We ran SCAN+rVV10 on AlN (#225) (+2.4% biaxial strain in the (001) plane) and found that its volume is 8 Å³/atom. In the lab, unstrained AlN (P63mc) shows a volume of 10.43 Å³/atom (diffraction).

When Sr₂BeN₂ (#139) is calculated with PBEsol, the volume is 17 Å³/atom.

When Mg₂Cd₃SSe₄ (#160) is calculated with PBEsol, the volume is 27 Å³/atom.

When InAl₄PAs₄ (#160) (+2% biaxial strain in the (0001) plane) is calculated with r2SCAN, the volume is 24 Å³/atom.

We ran PBEsol on Mg₂La₂Li₂Si₃Ge (#5) and found that its volume is 20 Å³/atom.

When Mg₅HgO₆ (#38) is calculated with PET-MAD-S 1.6+D3(BJ) (machine-learned potential), the volume is 12 Å³/atom.

When In₅Al₂P₄As₃ (#160) is calculated with r2SCAN+D4, the volume is 25 Å³/atom.

We ran r2SCAN on Zn7Se3Te4 (R3m) and found that its volume is 26 Å³/atom.

When In6GaP7 (R3m) is calculated with r2SCAN, the volume is 25 Å³/atom.

When Bi₄SeTe₅ (#166) (+1.6% uniaxial strain along [1-100]) is calculated with r2SCAN+rVV10, the volume is 34 Å³/atom.

When TiNiSi (#186) is calculated with PBEsol, the volume is 13 Å³/atom. Experimentally, TiNiSi (Pnma) has a volume of 13.19 Å³/atom (diffraction).

We ran GFN1-xTB (tight binding) on SnSi7 (P-4m2) (-0.5% biaxial strain in the (001) plane) and found that its volume is 23 Å³/atom.

When NaSr2AcTeSe3 (Pm) is calculated with r2SCAN, the volume is 32 Å³/atom.

When InAl₄BP₆ (#156) is calculated with GFN1-xTB (tight binding), the volume is 21 Å³/atom.

When In₄Al₂As₃P₃ (#156) is calculated with PET-OMat-S (machine-learned potential), the volume is 26 Å³/atom.

When Hf₂TiSe₆ (#148) is calculated with rVV10, the volume is 25 Å³/atom.

When PtGaGe (#216) is calculated with HSE06, the volume is 18 Å³/atom.

We ran PBEsol on Ti₄C₂AsP (#187) and found that its volume is 13 Å³/atom.

We ran PBEsol on LiLuAg₂P₂ (#164) and found that its volume is 16 Å³/atom.

We ran r2SCAN on Mg2AlNbO6 (R3) and found that its volume is 10 Å³/atom.

When ScNiAl₂ (#63) is calculated with PET-OMAD-S (machine-learned potential), the volume is 16 Å³/atom.

When BaNa2Mg (Fm-3m) is calculated with HSE06, the volume is 38 Å³/atom.

We ran PET-MAD-S 1.6 (machine-learned potential) on ZrAl2 (P6/mmm) (-4.5% uniaxial strain along [1-100]) and found that its volume is 18 Å³/atom.

We ran HSE06 on Mo₈Al₃B (#89) and found that its volume is 14 Å³/atom.